We ran PBE on CuSbTe2O8 (Pm, #6) (constrained to the CuSbSe2O8 lattice) and found that its theoretical band gap is 0.0 eV. When K2NaGaP2 (Ibam) (+1.5% uniaxial strain along [010]) is calculated with GLLB-SC (remark: doubtful: the k-points may have missed a band edge, or a crossing of bands), the theoretical band gap is 3.1 eV. When γ-gallium selenide (R3m, #160) is calculated with HSE06@PBE, the theoretical band gap is 1.7 eV. In the lab, GaSe (R3m) shows a band gap of 2.0 eV. When LiFeNbO4 (Imma) is calculated with vdW-DF-C09, the theoretical band gap is 0.0 eV. When ordered Zr0.5Ti0.5TaSi2 (Pmmm, #47) (P = 4.5 GPa) is calculated with PBEsol, the theoretical band gap is 0.0 eV. When cadmium sulfide (P63/mmc, #194) (+2% [11-20] uniaxial strain, lateral dimensions fixed) is calculated with PBEsol+D3(BJ), the theoretical band gap is 0.5 eV. As measured, unstrained CdS (P63mc) has a band gap of 2.4 eV (bulk). When ordered Hf0.25Zr0.375Ti0.375Si (Pmm2, #25) is calculated with SCAN, the theoretical band gap is 0.0 eV. When α-NaH2N ([001] axis strained uniaxially by +3%) is calculated with PBEsol+D3(BJ), the theoretical band gap is 1.9 eV. We ran PBE+U on a sheet of MnBi2Te4 (+1.6% biaxial strain in its plane) and found that its theoretical band gap is 0.9 eV. We ran HSE06 on a freestanding sheet of vanadium diselenide (both in-plane lattice constants changed by +0.8%) (remark: not the ground state) and found that its theoretical band gap is 0.0 eV. When InGa2As2Sb (I-4m2) (+3.6% shear strain between [110] and [001]) is calculated with PBEsol, the theoretical band gap is 0.0 eV. We ran HSE06@PBE on 10H-zinc sulfide (P63mc, #186) (biaxially strained by +1.6% in the (0001) plane, cell otherwise fixed) and found that its theoretical band gap is 3.1 eV. As measured, unstrained ZnS (phase not stated) has a band gap of 3.7 eV (bulk). We ran GW (G0W0 from PBE) on BC2N (Pmm2) (-2.25% biaxial strain in the (100) plane, other dimensions held) and found that its theoretical band gap is 3.1 eV. When unstrained BC2N (phase not stated) is measured, the band gap is 2.1 eV (indirect, high-resolution EELS). We ran HSE06@PBE on ordered Li2Si0.5Ge0.5O3 (Cm, #8) ([001] axis strained uniaxially by +2.4%) and found that its theoretical band gap is 6.0 eV. We ran GW (G0W0 from PBE) on Cs3BrI2 (P4/mmm, #123) (biaxially strained by +1.5% in the (001) plane) and found that its theoretical band gap is 6.0 eV. We ran BLYP on FeBSe3 (R-3c, #167) (remark: doubtful) and found that its theoretical band gap is 0.0 eV.